First-principles data

## AgCuF6 in R-3
HSE06 results
calculated band gap: 2.46 eV

## ordered Ga0.2Al0.8N in I4/m, no. 87
HSE06 results
calculated band gap: 4.86 eV

## BaSrCaMoO6 in F-43m, no. 216
HSE06 results
calculated band gap: 3.52 eV

## PtCoO2 in R-3m, no. 166, +4.5% shear deformation between [1-100] and [11-20]
LDA results
calculated band gap: 0.00 eV
lab value: unstrained PtCoO2 (delafossite 3R, R-3m): band gap 0 eV (metallic, no gap)

## InAl2GaP2Sb2 in Pm, no. 6, lattice parameters set to InAl2GaAs2Sb2 values
PBEsol results
remark: doubtful: the gap is so narrow that the bands may be crossed or inverted
calculated band gap: 0.06 eV

## BaLaPt2Zn2 in P-3m1, no. 164
HSE06 results
calculated band gap: 0.00 eV

## Cs4Ca2Te3S in Cm, +1.5% shear strain between [001] and [010]
HSE06 results
calculated band gap: 3.00 eV

## TiWVC3 in P3m1, no. 156, (10-10) in-plane biaxial strain of +1%
HSE06 results
calculated band gap: 0.00 eV